According to r2SCAN meta-GGA, Sc3MgIn (Cmcm) (remark: the magnetic order is undecided) has a net magnetic moment μ of 0.16 Bohr magnetons per atom.

At the r2SCAN+rVV10 level, ordered Mg0.75Zn0.25S (P-43m) shows a calculated band gap Eg of 3.56 eV.

At the HSE06 hybrid DFT level, Y2Sc2Ga2O (I4/mmm) (remark: without scattering by electrons; metallic, and in good metals electrons carry most of the heat; the lattice part leaves out scattering by electrons, so may be too high) shows a κph(300 K) along a from HSE06 Boltzmann transport calculations of 11.54 W/mK, a κL along b at 300 K (BTE, HSE06) of 11.54 W/mK, a c-axis lattice thermal conductivity at 300 K from the Boltzmann transport equation with HSE06 of 3.93 W/mK, a directionally averaged lattice thermal conductivity κL of the isotopically pure crystal at 300 K from the HSE06 phonon BTE of 9.08 W/mK and a HSE06 BTE lattice thermal conductivity κL in the best-conducting direction at 300 K of 11.54 W/mK.

According to r2SCAN meta-GGA, LiGaO2 (Pna21) has a ΔHf of -2.22 eV/atom.

According to r2SCAN+rVV10, the (131) facet of Nb3B3C (Cmcm) has an E_vac − EF of 4.17 eV.

At the r2SCANh level, Li5TaO5 (C2/m) shows an atomic volume of 9.6 Å³/atom.

According to r2SCAN+rVV10, the (10-14) facet of Nb3Mo3AlSn (R3) has a specific surface energy of 2.77 J/m^2.

According to HSE06 hybrid DFT, MgInAlS4 (I-4) has a calculated band gap Eg of 3.63 eV.

According to r2SCAN+rVV10, stannite CuZn2GaSe4 (I-42m) has a mass per unit volume of 5.47 g/cm³, an energy relative to competing phases of 4 meV atom⁻¹ and a cohesive energy per atom of 3.35 eV/atom.

According to HSE06 hybrid DFT, α-Al4SiC4 has a net magnetic moment μ of 0.00 Bohr magnetons per atom.

As measured, GaO(OH) (Pnma) has a volume of 8.21 Å³/atom (303 K, diffraction). According to r2SCAN meta-GGA, β-GaO(OH) has an atomic volume of 7.9 Å³/atom.

According to r2SCAN+rVV10, the (10-2) facet of Bi3SbSe6 (P21/m) has a specific surface energy of 0.24 J/m^2.